Computed values

[r2SCAN meta-GGA] Pd4InSb3 (Imm2): formation energy = -0.5 eV atom⁻¹
[r2SCAN meta-GGA] intermetallic HfZrPd (P4/nmm): formation energy = -0.5 eV atom⁻¹
[r2SCAN meta-GGA] Cu5Zn7In (Imm2): formation energy = -0.1 eV atom⁻¹
[r2SCAN meta-GGA] BiAlIrO6 (P-31c): formation energy = -1.6 eV atom⁻¹
[r2SCAN meta-GGA] intermetallic Ca3Pt7Zn2 (R-3m): formation energy = -0.9 eV atom⁻¹
[r2SCAN meta-GGA] ZrPdSi3 (P2/m): formation energy = -0.5 eV atom⁻¹
[r2SCAN+rVV10] cerium yttrium iodide (CeY2I6) (C2/m): formation energy = -1.5 eV atom⁻¹
[r2SCAN meta-GGA] intermetallic Ti3Co2Pt (P4/mmm): formation energy = -0.6 eV atom⁻¹
[r2SCAN meta-GGA] intermetallic LaNi2Ag3 (P6/mmm): formation energy = -0.1 eV atom⁻¹
[r2SCAN meta-GGA] intermetallic RhIrSn4 (P4/mmm): formation energy = -0.3 eV atom⁻¹
[r2SCAN meta-GGA] Zr2Rh3Au (P-3m1): formation energy = -0.8 eV atom⁻¹
[r2SCAN meta-GGA] NiAs-type MgSe: formation energy = -1.4 eV atom⁻¹; vs expt.: MgSe (Fm-3m): formation enthalpy -293 kJ/mol (powder, tabulated experimental enthalpy)
[r2SCAN+rVV10] cesium neptunium oxide (Cs4NpO5) (I4): formation energy = -2.3 eV atom⁻¹
[r2SCAN+rVV10] K2TeI6 (P21/c): formation energy = -0.9 eV atom⁻¹
[r2SCAN+rVV10] barium platinum antimonide (Ba6PtSb2) (P-62m): formation energy = -0.9 eV atom⁻¹
[r2SCAN meta-GGA] CaLaRhPd (Amm2): formation energy = -0.7 eV atom⁻¹
[r2SCAN meta-GGA] intermetallic SrY2Ag3 (P4/mmm): formation energy = -0.3 eV atom⁻¹
[r2SCAN meta-GGA] intermetallic Y4MgZn2Al (R-3m): formation energy = -0.3 eV atom⁻¹
[r2SCAN meta-GGA] intermetallic Sr2Rh2Sn (Fdd2): formation energy = -0.5 eV atom⁻¹
[r2SCAN meta-GGA] titanium manganese rhodium silicide (TiMnRhSi) (F-43m): formation energy = -0.7 eV atom⁻¹
[r2SCAN meta-GGA] intermetallic Sc5HfAu6 (Immm): formation energy = -0.8 eV atom⁻¹
[r2SCAN meta-GGA] AgAu5Sb (P4/mmm): formation energy = 0.0 eV atom⁻¹
[r2SCAN meta-GGA] intermetallic SrPd2Au (R-3m): formation energy = -0.6 eV atom⁻¹
[r2SCAN meta-GGA] lithium actinium neptunium nitride (LiAcNp2N4) (Cmcm): formation energy = -1.4 eV atom⁻¹
[r2SCAN+rVV10] Cl2 I1 Rb3 (P-3m1): formation energy = -2.1 eV atom⁻¹
[r2SCAN meta-GGA] KTlAs2O7 (P1): formation energy = -1.4 eV atom⁻¹
[r2SCAN meta-GGA] intermetallic CaFe6Ga6 (Immm): formation energy = -0.2 eV atom⁻¹
[r2SCAN meta-GGA] Ta4Cr2C3P3 (C2/c): formation energy = -0.6 eV atom⁻¹
[r2SCAN meta-GGA] intermetallic Y4Ni3Zn (Pmm2): formation energy = -0.4 eV atom⁻¹
[r2SCAN meta-GGA] magnesium hydride (MgH2) (Pbca): formation energy = -0.2 eV atom⁻¹; vs expt.: MgH2 (P42/mnm): formation enthalpy -75.3 kJ/mol, or -0.26 eV/atom (298.15 K)
[r2SCAN+rVV10] intermetallic Pr2Bi (I4/mmm): formation energy = -0.9 eV atom⁻¹
[r2SCAN meta-GGA] zirconium indium germanide (Zr5In2Ge2) (Cmce): formation energy = -0.6 eV atom⁻¹